At the PW91 level, neutral H in an interstitial position (H_i) in tantalum disilicide (TaSi2) in P3_112, No. 151 (supercell of 27 atoms) shows a density of states within about 0.4 eV of the Fermi level of 0.295 states/eV per atom. According to WC, the Sr2TiSnO6 (100) surface in I4/m, No. 87 (5.7 Å slab) has an ionization potential of 5.20 eV. According to PBEsol, As substituting for Sn in SnGe5Si2 in P3m1 (1 in 4) has a density of states within about 0.4 eV of the Fermi level of 0.166 states/eV per atom. At the SevenNet-l3i5 (machine-learned potential) level, anatase IrO2 in I41/amd shows a volume of 12.6 Å³ per atom. Measurements on IrO2 (P42/mnm) find a volume of 10.68 Å³/atom (diffraction). According to MACE-MPA-0 (machine-learned potential), B substituting for N (next to 3 Nb and 3 Zr) in HfZr2NbN4 in P-6m2 (1 in 16) has a substitution energy of 1.95 eV. According to HSE06@PBE, the antifluorite lithium oxide (110) surface (4.9 Å slab) has a calculated smallest direct gap of 4.598 eV. At the PET-OMat-S (machine-learned potential) level, neutral antisite Ca on the Li sublattice (Ca_Li) in LiCaN in Pnma, No. 62 (vs. pure elements, 24 atoms/cell) shows a formation energy of 1.41 eV. According to PBE+D3(BJ), Ba6GaBiO2 in P4/mmm, No. 123 (remark: doubtful: it includes the strain energy of another functional's geometry) has a formation energy of -1.43 eV per atom. At the PBE0@PBE level, cesium oxide (Cs2O) in R-3m, No. 166 shows a calculated smallest direct gap of 3.045 eV. As measured, it has a smallest direct gap of 2.2 eV (powder, 4.2 K, optical absorption). According to PBE, a neutral Hg vacancy (V_Hg) in HgZnSiSe4 in I-4, No. 82 (supercell of 35 atoms) (remark: doubtful: the moment doesn't fit the electron count, so bands are partly filled on this k-mesh) has a calculated widest gap near the Fermi level of 1.147 eV and a calculated gap between filled and empty levels of 0.000 eV. At the mBJ level, Bi2InSbS6 in Cm shows a calculated band gap of 1.58 eV. At the PBE level, the Si2CGe (100) surface in Pmn2_1, No. 31 (6.7 Å slab) (remark: doubtful: it includes the strain energy of another functional's geometry) shows a surface energy of 1.09 J/m². At the revTPSS level, a neutral Zr vacancy (4-fold site) in HfZr2TiO8 in I-4 (24-atom cell) shows a net spin moment of the cell of 4 μB and a largest spin moment on one atom of 0.430 μB. According to PET-MAD-S 1.6 (machine-learned potential), In4AlP2As3 in I-4m2 has a formation energy of -0.42 eV per atom. According to PBE, the CoAuTl2Al2 (11-20) surface in R-3m, No. 166 (4.2 Å slab) has a mean distance to the nearest neighbour of 2.513 Å, a distance between the film's outermost nuclei of 2.476 Å and a shortest distance between two atoms of 2.384 Å. At the optB88-vdW level, the AgAl (11-20) surface in R-3m, No. 166 (4.4 Å slab) shows a density of states within about 0.2 eV of the Fermi level of 0.692 states/eV per atom. According to PBEsol, baddeleyite-type hafnium oxide has a calculated band gap of 4.05 eV. Experiment gives HfO2 (P21/c) a band gap of 5.7 eV (monoclinic). According to SevenNet-0 (machine-learned potential), ScAgSn in P-62m, No. 189 has a formation energy of -0.49 eV per atom. According to PBEsol, B2AsSb in R3m has a calculated widest gap near the Fermi level of 0.704 eV and a calculated gap between filled and empty levels of 0.704 eV. According to LDA (VWN), NbOSe in P63mc has a density of states within about 0.2 eV of the Fermi level of 1.225 states/eV per atom. At the PBE level, the CrAlB3 (010) surface in Cm, No. 8 (5.9 Å slab) (remark: doubtful) shows a density of states within about 0.2 eV of the Fermi level of 0.457 states/eV per atom. At the PBEsol level, Mg5ZnO6 in P31m, No. 157 shows a volume of 11.9 Å³ per atom. According to MACE-MPA-0 (machine-learned potential), a neutral Zn vacancy (V_Zn) in B2 AuZn in Pm-3m, No. 221 (supercell size: 32 atoms, chemical potential limit: Au-rich) has a formation energy of 0.11 eV. At the MACE-MPA-0+D3(BJ) (machine-learned potential) level, P at the As position (P_As) in tantalum arsenide (TaAs) in I4_1md, No. 109 (1 out of 18) shows a substitution energy of -0.78 eV. According to r²SCAN, NaLiTaNbO6 in R3 has a calculated band gap of 3.61 eV. According to PBE, a neutral Si vacancy (V_Si) (site 1 of 3) in SnSiC2 in P3m1, No. 156 (supercell of 36 atoms) (remark: doubtful: the moment doesn't fit the electron count, so bands are partly filled on this k-mesh) has a net spin moment of the cell of 1.659 μB and a largest spin moment on one atom of 0.409 μB. According to r²SCAN, neutral F in an interstitial position (F_i) in TaWS2Se2 in P3m1, No. 156 (vs. pure elements, 24 atoms/cell) (remark: doubtful: it includes the strain energy of another functional's geometry) has a formation energy of -0.96 eV. At the rev-vdW-DF2 level, a sheet of ZrSnTe4 in P2/m, No. 10 (thickness 1 layer) shows a work function of 5.42 eV. At the PBE level, the (010) surface of SnGeTe2 in Cm (4.3 Å film) shows a calculated smallest direct gap of 0.749 eV. According to PBE, the L12 Pt3Mn (111) surface (9.1 Å slab) has a surface energy of 1.65 J/m². At the HSE06 level, a sheet of BiInSe2Te in R3m (1 layer) shows a calculated band gap of 0.96 eV. According to r2SCAN0+D4, the (0001) surface of quartz (silica) in P3_221, No. 154 (16.3 Å slab) has an electron affinity of 3.58 eV. When SiO2 (amorphous) is measured, the electron affinity is 0.9 eV (300 K, approximate).